Computed values

1. Y3Zn4Al2 in C2/m: PET-OMat-S (machine-learned potential) volume 20.7 Å³/atom
2. rhombohedral Mo3Te4 in R-3: HSE06 volume 25.8 Å³/atom [observed: volume = 24.94 Å³/atom (293 K, diffraction)]
3. Ge3Bi2Te6 in R3m, at 4 GPa: r2SCAN density of states within about 0.4 eV of the Fermi energy 0.256 states/eV per atom
4. trigonal ordered CoSe0.5S0.5 in P-3m1: r2SCAN volume 13.4 Å³/atom
5. InGa2Sb3As6 in P3m1: r2SCAN+D3(BJ) ΔHf -0.03 eV per atom
6. monoclinic C4H12CuN2O6 in C2/c: vdW-DF-cx net spin moment 0.04 μ_B/atom
7. In4Sn3 in R-3m: r2SCAN ΔHf 0.07 eV per atom
8. MoTe2 (molybdenum ditelluride), two-dimensional crystal, in-plane εxx = εyy = +0.8%: PBEsol density of states within about 0.2 eV of the Fermi energy 0.256 states/eV per atom, total energy per atom referenced to zero strain 1.697 meV per atom, average in-plane stress σ2D (+ tensile, − compressive) 0.991 N/m
9. rhombohedral AsInS2 in R3m: r2SCAN hole conductivity effective mass (directional harmonic mean) 0.287 m₀
10. trigonal NiAgCu2Al6 in P3m1: r2SCAN density of states within about 0.2 eV of the Fermi energy 0.260 states/eV per atom, G_VRH 66.13 GPa, isotropic Young's modulus in the Voigt–Reuss–Hill (VRH) scheme 167.5 GPa, elastic stiffness constant C11 212.3 GPa, elastic stiffness constant C12 84.51 GPa, elastic stiffness constant C13 55.63 GPa
11. trigonal CaSrSc4O8 in P-31m: SCAN+rVV10 (remark: doubtful) hole conductivity effective mass (directional harmonic mean) 2.698 m₀
12. hexagonal GdPdGe in P-62m: PBEsol bulk modulus K 111 GPa
13. rhombohedral TiVCN in R3m: r2SCAN density of states within about 0.2 eV of the Fermi energy 0.416 states/eV per atom, mean carrier speed at the Fermi energy 4.316 10⁵ m/s
14. orthorhombic ordered Ge1.5Si1.5C2 in Imm2, sheared by +1.5% between the [010] and [100] axes: r2SCAN average nearest-neighbor distance ⟨dNN⟩ 1.958 Å, d_min(C–first shell) 1.924 Å, longest center-to-vertex distance in the C coordination polyhedron 2.009 Å
15. trigonal Ba3SSe2 in P-3m1: r2SCAN average electron effective mass 0.43 m₀
16. trigonal Nb3S2Te4 in P3m1, at a pressure of 4.5 GPa: HSE06+D3(BJ) calculated band gap 0.00 eV